Benchmark for alpha-CsSb (P212121)

### Density
| source | value | notes |
|---|---|---|
| lab | 4.58 g/cm³ | X-ray |
| DFT-PBE | 4.24 g/cm³ | calculated |
| DFT-r2SCAN | 4.38 g/cm³ | calculated |
| DFT-HSE06 | 4.34 g/cm³ | calculated |

### Band gap
| source | value | notes |
|---|---|---|
| lab | 0.8 eV | - |
| DFT-PBEsol | 0.55 eV | calculated |
| DFT-HSE06 | 1.09 eV | calculated |
| DFT (LDA) | 0.56 eV | calculated |
| rev-vdW-DF2 | 0.52 eV | calculated |
| DFT-r2SCAN | 0.81 eV | calculated |
| DFT-PBE | 0.56 eV | calculated |
| revTPSS | 0.70 eV | calculated |

### Volume
| source | value | notes |
|---|---|---|
| lab | 46.16 Å³/atom | diffraction |
| DFT-PBEsol | 45.64 Å³/atom | calculated |
| DFT-r2SCAN | 48.33 Å³/atom | calculated |
| DFT-HSE06 | 48.71 Å³/atom | calculated |
| PET-OMat-S (machine-learned potential) | 49.87 Å³/atom | calculated |
| DFT (LDA) | 43.9 Å³/atom | calculated |
| DFT-PBE | 49.92 Å³/atom | calculated |